WMo2C3 (P-6m2)
functional: PBE
mass per unit volume: 10.93 g/cm³
nearest-neighbor distance averaged over all atoms: 2.199 Å
a-axis length: 2.917 Å
length of lattice vector c: 16.99 Å
average distance from the W site to its 6 nearest neighbors: 2.204 Å

W
functional: PBE
V/N: 16.0 A^3/atom
measured: volume = 15.85 Å³/atom (diffraction)

ordered Sn$_{0.5}$Si$_{0.25}$Ge$_{0.25}$O$_2$ (Pmmm, No. 47)
functional: SevenNet-0 (machine-learned potential)
ΔH$_f$: -1.77 eV/atom

ilmenite CdSnO3 (R-3)
functional: PBE+D3
remark: doubtful: it includes the strain energy of another functional's geometry
ΔE relative to C2/m: -91.64 meV atom⁻¹

CaMnFeP2 (I-4m2), +1% biaxial strain in the (001) plane
functional: PBEsol
electronic DOS in a window of about ±0.2 eV centered on the Fermi energy: 0.828 states/eV per atom
strain-induced change in total energy: 2.460 meV atom⁻¹
average in-plane stress (tensile positive): 2.815 GPa

Na$_3$ScF$_6$ (Fm-3m, No. 225)
functional: PET-OMat-S (machine-learned potential)
V/N: 15.0 A^3/atom
measured: Na3ScF6 (P21/c): volume = 13.20 Å³/atom (diffraction)

rock-salt LiCl
functional: PBEsol
V/N: 16.2 A^3/atom
measured: volume = 17.00 Å³/atom (diffraction)

GaAlP2 (R3m)
functional: PBE+D3(BJ)
V/N: 20.3 A^3/atom